Within PBEsol, LaPt2Si (R-3m) (remark: without LO-TO splitting) is found to have a highest-frequency Γ mode without LO–TO splitting of 322 cm^-1.
Hf2S (P63/mmc) was studied in AM05 (remark: without LO-TO splitting), where its highest-frequency Γ mode without LO–TO splitting equals 326 cm^-1.
LuCo2Ge2 (I4/mmm) (+3% uniaxial strain along [001]) was studied in HSE06 (remark: without LO-TO splitting), where its highest-frequency Γ mode without LO–TO splitting equals 324 cm^-1.
In the lab, CuCNS (R3m) shows a highest zone-centre phonon of 2173 cm⁻¹ (3-layer polytype, powder, Raman). 3R β-CuCNS (R3m, #160) was studied in PBEsol (remark: without LO-TO splitting), where its highest-frequency Γ mode without LO–TO splitting equals 2162 cm^-1.